First-principles data

When Pt2ZnAl (space group Fm-3m) is calculated with the learned potential PET-MAD, at its own relaxed structure and not DFT's, the MLIP-relaxed volume is 14.28 A^3/atom, the ML-potential formation energy E_form is -0.822 eV/atom and the machine-learning force field (MLFF) energy above rival phases is 57 meV per atom.

When Y4AsP2 (space group C2/c) is calculated with the learned potential PET-MAD, at its own relaxed structure and not DFT's, the MLIP-relaxed volume is 26.43 A^3/atom, the ML-potential formation energy E_form is -1.571 eV/atom and the machine-learning force field (MLFF) energy above rival phases is 33 meV per atom.

When CaGeSi (space group I-4m2) is calculated with the learned potential PET-MAD, at its own relaxed structure and not DFT's, the MLIP-relaxed volume is 21.73 A^3/atom, the ML-potential formation energy E_form is -0.421 eV/atom and the machine-learning force field (MLFF) energy above rival phases is 89 meV per atom.

When V2WOs (space group P42/mmc) is calculated with the learned potential PET-OMATPES, at its own relaxed structure and not DFT's, the MLIP-relaxed volume is 14.36 A^3/atom, the ML-potential formation energy E_form is -0.252 eV/atom and the machine-learning force field (MLFF) energy above rival phases is 64 meV per atom.

When CdAl2Se4 (space group P-42m) is calculated with the learned potential PET-MAD, at its own relaxed structure and not DFT's, the MLIP-relaxed volume is 28.12 A^3/atom, the ML-potential formation energy E_form is -0.746 eV/atom and the machine-learning force field (MLFF) energy above rival phases is 234 meV per atom. In the lab, CdAl2Se4 (I-4) shows a volume of 25.20 Å³/atom (diffraction).

We ran the learned potential PET-MAD, at its own relaxed structure and not DFT's on BeSi3O7 (space group R3m) and found that its MLIP-relaxed volume is 9.02 A^3/atom and its machine-learning force field (MLFF) energy above rival phases is 415 meV per atom.

When Mg3Ru4Ge4 (space group I-43m) is calculated with the learned potential PET-MAD, at its own relaxed structure and not DFT's, the MLIP-relaxed volume is 18.55 A^3/atom, the ML-potential formation energy E_form is -0.150 eV/atom and the machine-learning force field (MLFF) energy above rival phases is 119 meV per atom.

We ran the learned potential PET-MAD, at its own relaxed structure and not DFT's on Si4CO6 (space group R3m) and found that its MLIP-relaxed volume is 9.89 A^3/atom and its machine-learning force field (MLFF) energy above rival phases is 361 meV per atom.

When Ta2WRh (space group Fm-3m) is calculated with the learned potential PET-MAD, at its own relaxed structure and not DFT's, the MLIP-relaxed volume is 16.29 A^3/atom, the ML-potential formation energy E_form is -0.261 eV/atom and the machine-learning force field (MLFF) energy above rival phases is 23 meV per atom.

When Li8Zn3Pb4 (space group P-43m) is calculated with the learned potential PET-MAD, at its own relaxed structure and not DFT's, the MLIP-relaxed volume is 18.65 A^3/atom, the ML-potential formation energy E_form is -0.288 eV/atom and the machine-learning force field (MLFF) energy above rival phases is 36 meV per atom.

We ran the learned potential PET-MAD, at its own relaxed structure and not DFT's on CsCaAlF6 (space group R-3) and found that its MLIP-relaxed volume is 15.05 A^3/atom, its ML-potential formation energy E_form is -3.769 eV/atom and its machine-learning force field (MLFF) energy above rival phases is 60 meV per atom.

We ran the learned potential PET-MAD, at its own relaxed structure and not DFT's on Rh2SiTe2 (space group P-3m1) and found that its MLIP-relaxed volume is 20.98 A^3/atom, its ML-potential formation energy E_form is -0.483 eV/atom and its machine-learning force field (MLFF) energy above rival phases is 133 meV per atom.

When PbF3 (space group R-3) is calculated with the learned potential PET-MAD, at its own relaxed structure and not DFT's, the MLIP-relaxed volume is 18.34 A^3/atom, the ML-potential formation energy E_form is -2.258 eV/atom and the machine-learning force field (MLFF) energy above rival phases is 16 meV per atom.

When CuZr2TaS6 (space group P-31c) is calculated with the learned potential PET-MAD, at its own relaxed structure and not DFT's, the MLIP-relaxed volume is 19.51 A^3/atom, the ML-potential formation energy E_form is -1.365 eV/atom and the machine-learning force field (MLFF) energy above rival phases is 97 meV per atom.

We ran the learned potential PET-MAD, at its own relaxed structure and not DFT's on Ba4SrO5 (space group P63/mmc) and found that its MLIP-relaxed volume is 20.44 A^3/atom, its ML-potential formation energy E_form is -2.855 eV/atom and its machine-learning force field (MLFF) energy above rival phases is 44 meV per atom.

We ran the learned potential PET-MAD, at its own relaxed structure and not DFT's on Li4MoO5 (space group I4) and found that its MLIP-relaxed volume is 8.88 A^3/atom, its ML-potential formation energy E_form is -2.333 eV/atom and its machine-learning force field (MLFF) energy above rival phases is 22 meV per atom. As measured, Li4MoO5 (P-1) has a volume of 8.91 Å³/atom (diffraction).

We ran the learned potential PET-OMATPES, at its own relaxed structure and not DFT's on Y4Co7Si6 (space group Im-3m) and found that its MLIP-relaxed volume is 14.99 A^3/atom, its ML-potential formation energy E_form is -0.583 eV/atom and its machine-learning force field (MLFF) energy above rival phases is 125 meV per atom.

We ran the learned potential PET-MAD, at its own relaxed structure and not DFT's on Li2RhH7 (space group Fmm2) and found that its MLIP-relaxed volume is 7.63 A^3/atom, its ML-potential formation energy E_form is -0.274 eV/atom and its machine-learning force field (MLFF) energy above rival phases is 40 meV per atom.

When LuRhB (space group Pnma) is calculated with the learned potential PET-MAD, at its own relaxed structure and not DFT's, the MLIP-relaxed volume is 14.88 A^3/atom, the ML-potential formation energy E_form is -0.695 eV/atom and the machine-learning force field (MLFF) energy above rival phases is 183 meV per atom.

When RbAu2Bi3 (space group Cmcm) is calculated with the learned potential PET-MAD, at its own relaxed structure and not DFT's, the MLIP-relaxed volume is 33.09 A^3/atom, the ML-potential formation energy E_form is -0.137 eV/atom and the machine-learning force field (MLFF) energy above rival phases is 61 meV per atom.

We ran the learned potential PET-MAD, at its own relaxed structure and not DFT's on Mg2IrPt2Al (space group P4mm) and found that its MLIP-relaxed volume is 14.73 A^3/atom, its ML-potential formation energy E_form is -0.907 eV/atom and its machine-learning force field (MLFF) energy above rival phases is 60 meV per atom.

When NaFeS2 (space group R3) is calculated with the learned potential PET-OMATPES, at its own relaxed structure and not DFT's, the MLIP-relaxed volume is 26.47 A^3/atom, the ML-potential formation energy E_form is -0.719 eV/atom and the machine-learning force field (MLFF) energy above rival phases is 135 meV per atom. Measurements on NaFeS2 (I222) find a volume of 22.84 Å³/atom (diffraction).

When AgCuS (space group C2/m) is calculated with the learned potential PET-MAD, at its own relaxed structure and not DFT's, the MLIP-relaxed volume is 17.44 A^3/atom, the ML-potential formation energy E_form is -0.118 eV/atom and the machine-learning force field (MLFF) energy above rival phases is 65 meV per atom. Experimentally, AgCuS (Pmc21) has a volume of 17.63 Å³/atom (120 K, diffraction).